DFT results

Formula  Space group  Case  Method  Remark  Result  lab value
intermetallic MnNi₇  R-3m  -  PBEsol+DMFT  -  largest lasting moment of a d shell in the paramagnet 3.516 μB; largest instantaneous moment of a d shell 3.675 μB  -
Sc₅PdGe₄ (scandium palladium germanide)  P4/mmm  -  vdW-DF2  -  formation energy -0.6 eV per atom  -
intermetallic CuPt₂AgAl₄  Cmmm  -  DFT-r2SCAN  -  calculated band gap 0.0 eV  -
BN  Fmm2  -  DD-r2SCANH  -  calculated smallest direct gap 7.237 eV  BN (hexagonal (h-BN), P63/mmc): smallest direct gap = 6.4 eV (film, 300 K, photocurrent spectroscopy)
Zn₂OSe  P4/nmm  -  DFT-PBEsol  doubtful: the gap is so narrow that the bands may be crossed or inverted  calculated band gap 0.1 eV  -
intermetallic Pd₇AgCuSn₃  Imm2  in the Ni₇AgCuSn₃ lattice  DFT-r2SCAN  -  mean distance to the nearest neighbour 2.568 Å; mean distance from the Pd site to its first shell of neighbours 2.754 Å  -
Mn3S2Se  P63mc  -  DFT-HSE06  doubtful: it includes the strain energy of another functional's geometry  formation energy -1.1 eV per atom  -
Zn₄TaNbO₉ (zinc tantalum niobium oxide)  P3c1  -  TPSS  doubtful: it includes the strain energy of another functional's geometry  formation energy -2.0 eV per atom  -
Cs₂LiCrBr₆ (cesium lithium chromium bromide)  P-3m1  up-up-down magnetic order  PBE0  -  largest spin moment on one atom 3.015 μB; energy relative to the parallel start -0.304 meV per Cr atom  -
ordered CsCd₀.₅Zn₀.₅F₃  I4/mmm  -  DFT-r2SCAN  -  calculated band gap 4.2 eV  -
intermetallic Ti₃Au  Pm-3n  in the Zr₃Au lattice  DFT-HSE06  -  density of states within about 0.2 eV of the Fermi level 0.790 states/eV per atom  -
Y₈C₂BiPb₃  Amm2  -  r2SCAN+SOC  -  volume 26 Å³ per atom  -
intermetallic Nb₃Ru₄Al  R-3m  -  DFT-PBEsol  -  density 9.891 g/cm³; mean distance to the nearest neighbour 2.653 Å; lattice constant a 4.364 Å; lattice constant c 21.68 Å; mean distance from the Al site to its 14 nearest neighbours 2.841 Å  -
Hf₃Zr₂CrN₆ (hafnium zirconium chromium nitride)  P2/m  -  DFT-PBEsol  doubtful  density of states within about 0.4 eV of the Fermi level 0.477 states/eV per atom; spin polarisation near the Fermi level -6.07 %  -
intermetallic IrCuZnGa  I-4m2  (001) biaxial strain, ε = +2.4%  TASK  -  calculated band gap 0.0 eV  -
Rb₂AgLaCl₆ (rubidium silver lanthanum chloride)  Fm-3m  (110) biaxial strain, ε = -0.75%  DFT-r2SCAN  -  density 3.252 g/cm³; mean distance to the nearest neighbour 2.914 Å; shortest distance from Ag to its first shell of neighbours 2.662 Å; longest distance from Ag to its first shell of neighbours 2.703 Å; strain normal to the (110) plane 0.998 %  -